First-principles data

With SOGGA, we obtain for TiNiPt2Ga2 in Amm2 a density of states within about 0.4 eV of the Fermi energy of 0.664 states/eV per atom.
Calculations on NaScS2 in P3m1 with AM05 yield an average electron effective mass of 0.82 m_0.
Calculations on In4HgSeTeS in Pm (2/2 SL) with PET-MAD-S 1.6 (machine-learned potential) yield an arithmetic mean of the Voigt and Reuss shear moduli of 14.17 GPa, a Young's modulus E in the Hill approximation of 37.77 GPa, a polycrystalline Poisson's ratio ν (Hill average) of 0.333, a polycrystalline longitudinal sound velocity of 2.839 km/s, a transverse acoustic velocity v_T in polycrystalline form of 1.421 km/s and a Debye temperature from elastic constants of 159.0 K.
With HSE06, we obtain for Rb2CuAuC4 in P4/mmm (2/2 SL) a calculated electronic band gap of 3.0 eV.
Calculations on Rh2CoPt3 in Cmmm with SevenNet-l3i5 (machine-learned potential) yield a volume of 15 A^3/atom.
Calculations on Nb2Te2Se in C2/m with WC (remark: doubtful: it includes the strain energy of another functional's geometry) yield an E_form of -0.6 eV/atom.
With PET-OMat-S (machine-learned potential), we obtain for SrMgCu2 in P4/mmm an elastic modulus C44 of 20.81 GPa, a max. Γ phonon freq. (computed cell) of 218.4 1/cm, a polycrystalline Poisson's ratio ν (Hill average) of 0.274, a polycrystalline longitudinal sound velocity of 3.939 km/s, a transverse acoustic velocity v_T in polycrystalline form of 2.197 km/s and a Debye temperature from elastic constants of 264.2 K.
Calculations on Pd3Cd in P6_3/mmc with HSE06 yield a density of states within about 0.4 eV of the Fermi energy of 0.590 states/eV per atom.
With PBEsol, we obtain for L12 MnNi3 in Pm-3m an a-axis length of 3.505 Å, a mass density of 8.911 g/cm³, a ⟨d_NN⟩ of 2.478 Å and a mean interatomic distance between manganese and its 12 nearest neighbouring atoms of 2.478 Å. In experiments on MnNi3 (Pm-3m), a = 3.59 Å (L1_2).
With HSE06, we obtain for CuNiO2 in Pmmm (3 + 3 superlattice) a volume of 10 A^3/atom.
With PBEsol, we obtain for Hf2Nb2C2SeS in P-6m2 (1 + 1 superlattice) a density of states within about 0.4 eV of the Fermi energy of 0.375 states/eV per atom.
Calculations on CuInSe2 in P-4m2 with r2SCAN yield an arithmetic mean of the Voigt and Reuss shear moduli of 23.31 GPa, a Young's modulus E in the Hill approximation of 62.11 GPa, an elastic modulus C11 of 101.5 GPa, an elastic modulus C12 of 32.76 GPa, an elastic modulus C13 of 52.02 GPa and an elastic modulus C33 of 79.95 GPa. Measurements on CuInSe2 (I-42d) find a shear modulus of 21.81 GPa (polycrystal, 295 K, from pulse-echo speeds of sound). Measurements on CuInSe2 (chalcopyrite, I-42d) find a Young's modulus of 68.8 GPa (ultrasound).
With PBEsol, we obtain for GaVO4 in I-4 a strong optical absorption onset E_onset at 10 μm⁻¹ of 3.662 eV, a R(589 nm) of 10.08 %, a real part of the complex refractive index at 589 nm of 1.931, an imaginary part of the refractive index at 589 nm of 0.000, a real part of the complex refractive index at 193 nm of 1.168 and an imaginary part of the refractive index at 193 nm of 0.674.
With r2SCAN, we obtain for LaRuGe in P4/nmm a volume of 22 A^3/atom.
With PET-MAD-S 1.6 (machine-learned potential), we obtain for Cs2Cu2SSe in Amm2 a volume of 35 A^3/atom.
With LDA, we obtain for ordered Sn0.5Ge0.5S in Pmc2_1 (1/1 SL) (remark: doubtful: it includes the strain energy of another functional's geometry) an E_form of -0.5 eV/atom.